With GW (G0W0@PBE), we obtain for wurtzite SiC a calculated smallest direct gap of 4.923 eV. In the lab, SiC (cubic, F-43m) shows a smallest direct gap of 6.0 eV (300 K).

Calculations on monoclinic Ag$_2$In$_2$SeTe$_3$ in C2, No. 5 with DFT (PBEsol) yield a lattice constant a of 13.96 Å, a lattice constant b of 6.340 Å, a lattice constant c of 6.317 Å, a density of 6.014 g/cm³, a mean distance to the nearest neighbour of 2.666 Å and a β of the conventional cell of 116.4 °.

Calculations on tetragonal SnCdO$_2$ in P4mm, No. 99 with r2SCAN+rVV10 yield a hole mass (harmonic mean over directions) of 0.666 m_e.

With MACE-MPA-0 (machine-learned potential), we obtain for monoclinic CdMnTe$_2$ in Cm, No. 8 a volume of 34.9 Å³/atom.

Calculations on NbMoN2 in P-3m1 (-0.8% biaxial strain in the (0001) plane) with DFT (PBE) yield a density of states within about 0.2 eV of the Fermi level of 0.399 states/eV per atom, a mean Fermi velocity of 5.946 10⁵ m/s, an energy relative to the unstrained cell of 2.919 meV/atom and a mean in-plane stress, positive in tension of -5.467 GPa.

Calculations on hexagonal In$_2$SeS in P6$_3$mc, No. 186 (at 1 gigapascals) with PET-OMat-S+D3(BJ) (machine-learned potential) (remark: without LO-TO splitting) yield a highest zone-center phonon frequency of 275 cm-1.

Calculations on orthorhombic BaPbZr$_2$O$_6$ in Pmm2, No. 25 (uniaxially strained by +1% along [010], zero transverse strain) with DFT (PBEsol) yield a mean distance to the nearest neighbour of 2.185 Å, a shortest distance from Ba to its first shell of neighbours of 2.878 Å and a longest distance from Ba to its first shell of neighbours of 3.153 Å.

Calculations on monoclinic MgZn$_5$S$_6$ in Cm, No. 8 (+1% strain applied along the [001] axis) with DFT (PBE) yield a lattice constant a of 14.32 Å, a lattice constant b of 3.867 Å, a lattice constant c of 9.337 Å, a density of 3.626 g/cm³, a mean distance to the nearest neighbour of 2.367 Å and a shortest distance from S to its first shell of neighbours of 2.352 Å.

With DFT (PBEsol), we obtain for nitratine (NaNO$_3$) in R-3c, No. 167 a mean electron effective mass of 2.36 m_e.

With RPBE+D3, we obtain for cubic LaB$_6$ in Pm-3m, No. 221 a lowest optical phonon at the zone centre (negative if imaginary) of 180.8 cm⁻¹.

With PET-OMAD-S (machine-learned potential), we obtain for V$_2$CP MAX phase in P6$_3$/mmc, No. 194 a formation energy of -0.80 eV/atom.

Calculations on L12 Pt3Ga in Pm-3m (+1.5% uniaxial strain along [111]) with PET-OMat-S (machine-learned potential) yield a volume of 15.4 Å³/atom. As measured, unstrained Pt3Ga (P4/mbm) has a volume of 14.76 Å³/atom (diffraction).

Calculations on AlBN2 in R3m (+2% biaxial strain in the (0001) plane) with DFT-LDA yield a mean electron effective mass of 0.41 m_e.

With HSE03, we obtain for gahnite (ZnAl$_2$O$_4$) a calculated smallest direct gap of 5.707 eV.

Calculations on Mg4SSeTe2 in I4/mmm, No. 139 with DFT (PBE) yield a formation energy of -1.02 eV/atom.

Calculations on Bi2Te3 in R-3m with PET-OMAD-S+D3(BJ) (machine-learned potential) yield a volume of 31.5 Å³/atom. When it is measured, the volume is 33.95 Å³/atom (diffraction).